Tersoff (force field) gives Ge₅Si₃ in No. 156 (+3% (0001) biaxial strain, out-of-plane dimension fixed) a ΔE vs. the undeformed cell of 23.83 meV/atom and a mean biaxial stress (tension positive) of 5.548 GPa.
HSE03 gives the tungsten molybdenum chromium nitride WMoCrN₃ in No. 155 a calculated VBM–CBM gap of 0.0 eV.
DFT (PBEsol) predicts that the magnesium zinc scandium oxide MgZnSc₄O₈ in No. 216 has a formation enthalpy of -3.2 eV/atom.
DFT (r2SCAN) predicts that intermetallic Hf₃Ag in No. 221 has a N(E) within ~0.2 eV of E_F of 1.424 states/eV per atom.
DFT (PBE) gives TiW2Ta2 in Cm (-3.6% uniaxial strain along [001]) a cell parameter a of 13.50 Å, a cell parameter along the b axis of 4.624 Å, a length of lattice vector c of 2.712 Å, a ρ of 15.37 g/cc, an avg. NN distance r_NN of 2.712 Å and a minimum first-shell coordination distance d_min of W of 2.712 Å.
RPBE predicts that intermetallic Lu₂ScMg₉ in No. 164 has a bulk modulus B_0 of 41 GPa.
mBJ gives the cadmium manganese telluride CdMn₃Te₄ in No. 160 a magnetization M of 1.9 μ_B/atom.
When K3NaCr2O8 (P-3m1) at ambient pressure is measured, the volume is 15.96 Å³/atom (diffraction). DFT (PBEsol) predicts that the potassium sodium chromium oxide K₃NaCr₂O₈ in No. 164 (under 3 GPa pressure) has an average volume per atom of 14 Å³ per atom.